With SCAN, we obtain for Hf2WTiO8 in Cmm2 (-3.6% uniaxial strain along [001]) a magnetic moment of 0.06 μ_B/atom.
Calculations on 2H-BaMnO3 in #194 with LDA (VWN) (remark: not the ground state) yield a magnetic moment of 0.59 μ_B/atom.
Calculations on KTiHf2O6 in #38 with SCAN yield a magnetic moment of 0.10 μ_B/atom.
With PBEsol+U, we obtain for rutile-type NiF2 (+0.8% uniaxial strain along [110]) a magnetic moment of 0.00 μ_B/atom.
With PBEsol, we obtain for MnFeNi6 in P4/mmm a magnetic moment of 1.19 μ_B/atom.
Calculations on Cd3MnSe4 in #25 with r²SCAN yield a magnetic moment of 0.00 μ_B/atom.
With HSE06@PBE, we obtain for antifluorite K2ReBr6 (+2% biaxial strain in the (111) plane) (remark: not the ground state) a magnetic moment of 0.33 μ_B/atom.
With PBEsol, we obtain for paraelectric hexagonal YMnO3 a magnetic moment of 0.80 μ_B/atom. In experiments on YMnO3 (hexagonal, P63cm), the saturation moment per atom is 0.04 μB (in a saturating field, average per Mn over oxygen-deficient strained film on Al2O3 with coexisting ferromagnetic and antiferromagnetic regions, SQUID magnetometry).
Calculations on VMn2Hf in #225 with PBE yield a magnetic moment of 0.12 μ_B/atom.
Calculations on SmS in #225 with WC yield a magnetic moment of 2.92 μ_B/atom.
With PBE, we obtain for FePt in #166 a magnetic moment of 1.58 μ_B/atom. When FePt (P4/mmm) is measured, the saturation moment per atom is 1.7 μB (magnetization).
Calculations on Eu2BO3I in #14 with PBE+U yield a magnetic moment of 2.00 μ_B/atom.
With r²SCAN, we obtain for CrNb3S6 in P6322 (+1.5% biaxial strain in the (10-10) plane) a magnetic moment of 0.30 μ_B/atom. In the lab, unstrained CrNb3S6 (sqrt3 x sqrt3 Cr-intercalated 2H-NbS2, P6322) shows a saturation moment per atom of 0.29 μB (4.2 K, M(H) magnetometry).
Calculations on NbMoIr3Co3 in Pm with optB88-vdW yield a magnetic moment of 0.09 μ_B/atom.
With PBE, we obtain for Fe6GeSi in P4/mmm a magnetic moment of 1.58 μ_B/atom.
With PBE, we obtain for cubic CaRuO3 in #221 (on the lattice of SrRuO3) a magnetic moment of 0.42 μ_B/atom.